crystal	space group	theory	energy of Mn²⁺'s emission [eV]
LiZn2GaO4	Pmn21	a hybrid's calculation of manganese's light (HSE06 ΔSCF on r2SCAN+U's structure, scaled to measurement)	2.34